First-principles data

Calculations on LaH2Br (No. 166) with PET-MAD-S 1.6+D3(BJ) (machine-learned potential) yield an energy of formation of -1.37 eV/atom.

Calculations on L10 FePt (P4/mmm) with r²SCAN-L yield a density of states within about 0.2 eV of the Fermi level of 0.649 states/eV per atom, a mean Fermi velocity of 5.019 10⁵ m/s, a spin polarisation near the Fermi level of -46.34 % and a largest spin moment on one atom of 3.044 μB. In the lab, it shows an ordered moment of 2.8 μB (for Fe, by neutron diffraction, on a bulk sample).

Calculations on Pb3ZnTe4 (No. 12) with r2SCAN (remark: doubtful: the gap is so narrow that the bands may be inverted) yield a hole mass (harmonic mean over directions) of 0.148 m_e.

With vdW-DF-cx, we obtain for HfAl5 (No. 65) (+2% uniaxial strain along [001]) a volume of 16.9 Å³/atom.

Calculations on OsGe (No. 198) with HSE06 yield a calculated band gap of 0.94 eV.

With LDA, we obtain for K2Mg2SbP (No. 99) (1 + 1 superlattice) (remark: doubtful: it includes the strain energy of another functional's geometry) an energy of formation of -0.64 eV/atom.

With r2SCAN, we obtain for CsScCdCl6 (P312) a lowest optical phonon at the zone centre (negative if imaginary) of 45.96 cm⁻¹, a mean electronic relative permittivity of 2.629, a long-wavelength refractive index (mean over directions) of 1.621 and a birefringence (extraordinary less ordinary index) of -0.107.

Calculations on ZrTa2N (No. 129) with vdW-DF2 yield a density of states within about 0.2 eV of the Fermi level of 0.694 states/eV per atom.

Calculations on ZrTaC (No. 160) (on the lattice of TiTaC) with LDA yield a density of states within about 0.2 eV of the Fermi level of 0.587 states/eV per atom and a mean Fermi velocity of 4.370 10⁵ m/s.

With r²SCAN+D3(BJ)-ATM, we obtain for Rb3CuI2 (No. 71) (+1% biaxial strain in the (001) plane) an energy relative to the unstrained cell of 0.546 meV/atom and a mean in-plane stress, positive in tension of 0.182 GPa.

With PET-MAD-S 1.6 (machine-learned potential), we obtain for TlVF6 (No. 166) an energy of formation of -2.81 eV/atom.

With PBEsol, we obtain for TaW3V4Ge4 (I4mm) a volume of 14.4 Å³/atom.

Calculations on MgCd3S4 (No. 121) with HSE06 yield a calculated band gap of 2.65 eV.

With r²SCAN+rVV10, we obtain for CoNi5 (No. 65) (on the lattice of CoCu5) a net moment of 0.97 μB/atom.

With optB88-vdW, we obtain for Y4CNO2 (I4/mmm) a calculated band gap of 0.00 eV.

With PBEsol, we obtain for Hf2WN3 (No. 71) a volume of 10.9 Å³/atom.

Calculations on discandium carbide (No. 166) with PET-OMAD-S (machine-learned potential) yield a volume of 17.2 Å³/atom.

Calculations on Ni2CuSn (No. 139) with LDA (VWN) yield a calculated band gap of 0.00 eV.

Calculations on Ga2SSe2 (No. 109) with r²SCAN+rVV10 yield an energy of formation of -0.70 eV/atom.

Calculations on 3R-molybdenum diselenide with RPA@r²SCAN yield an energy of formation of -0.75 eV/atom. Experiment gives MoSe2 (P63/mmc) a formation enthalpy of -234.2 kJ/mol (powder, 298.15 K, fluorine-combustion calorimetry).

With HSE06, we obtain for Cd3HgTe4 (No. 160) (at 2 GPa) a lowest optical phonon at the zone centre (negative if imaginary) of 20.12 cm⁻¹.

With LDA, we obtain for Ti2Cr (No. 63) a volume of 14.1 Å³/atom.

Calculations on MgZn3O4 (No. 47) (on the lattice of MgCd3O4) with r2SCAN yield a mean distance to the nearest neighbour of 2.304 Å and a mean distance from the Zn site to its 6 nearest neighbours of 2.314 Å.

With SOGGA, we obtain for Cu2AgSn2 (No. 164) a volume of 18.1 Å³/atom.